Q: What does r2SCAN give for the (0001) facet of beta-Sn3N4 (film 8.6 angstroms in thickness)?
A: The IP is 6.0 eV.
Experimentally, Sn3N4 (Fd-3m) has an ionisation energy of 5.9 eV (film).

Q: What does HSE06 give for the (010) facet of In3GaN4 (indium gallium nitride) in #8 (film 8.7 angstroms in thickness)?
A: The IP is 5.9 eV.

Task: estimate the PBE result for the (11-20) facet of InGaP2 (indium gallium phosphide) in #156 (film 4.0 angstroms in thickness).
Answer: IP 5.7 eV

Task: estimate the LDA result for the (11-20) facet of In3P2As in #156 (film 4.3 angstroms in thickness).
Answer: IP 5.5 eV

Task: estimate the PBE+D3(BJ) result for the (11-20) facet of Ga2NP in #156 (film 3.5 angstroms in thickness).
Answer: IP 5.4 eV

Q: What does PBEsol give for the (100) facet of t-ZrO2 (film 7.1 angstroms in thickness)?
A: The IP is 5.9 eV.

Task: estimate the rev-vdW-DF2 result for a sheet of InSb3Se3TeS2 (remark: doubtful).
Answer: IP 5.4 eV

Task: estimate the LDA result for the (11-20) surface of PbFCl in P63/mmc (8.5 Å film).
Answer: IP 6.8 eV